We ran DFT-PBEsol on the InN₄Sc₂Y (100) surface in I4/mmm (thickness t = 11.6 Å) and found that its calculated minimum direct energy gap is 0.895 eV.

When an atomically thin sheet of ordered Sn₀.₅Ge₀.₅Se in Pmc2₁ (2-layer) is calculated with HSEsol, the calculated minimum direct energy gap is 1.435 eV.

When a (11-20) film of Cd2PCl (about 9 Å thick (on the ordered crystal's own axes), with Sb for the outermost P) is calculated with HSE06@PBE, the calculated minimum direct energy gap is 1.461 eV.

When the Ge₅Si (100) surface in Imm2 (H-passivated thin film, t = 4.0 Å) is calculated with hybrid DFT (HSE06), the calculated minimum direct energy gap is 2.891 eV.

When molybdenum sulfoselenide (MoSeS) in C2/m is calculated with DFT (r2SCAN), the calculated minimum direct energy gap is 1.481 eV.

When the (001) surface of GeSiO4 in P-421m (11.2 Å film) is calculated with DFT (r2SCAN), the calculated minimum direct energy gap is 1.513 eV.

When the GeN₂OSi (100) surface in P2₁ (thickness t = 14.5 Å) is calculated with HSE06@PBE, the calculated minimum direct energy gap is 4.370 eV.

We ran HSE03 on aluminium tantalate (AlTaO₄) in C2/m and found that its calculated minimum direct energy gap is 5.849 eV.

We ran HSE06@PBE on hafnium(IV) selenide (HfSe₂) in P2₁/c and found that its calculated minimum direct energy gap is 1.823 eV. Experimentally, HfSe2 (1T, P-3m1) has a smallest direct gap of 2.02 eV (reflectivity).

We ran DFT-PBEsol on GeMgO₆Sc₂ in P2₁/c and found that its calculated minimum direct energy gap is 4.444 eV.

When an atomically thin sheet of Cl₆ScY in R3 (1 monolayer) is calculated with DFT-PBE, the calculated minimum direct energy gap is 4.099 eV.

When rock-salt silver(I) chloride is calculated with r2SCAN+rVV10, the calculated minimum direct energy gap is 3.483 eV. Measurements on it find a smallest direct gap of 5.15 eV.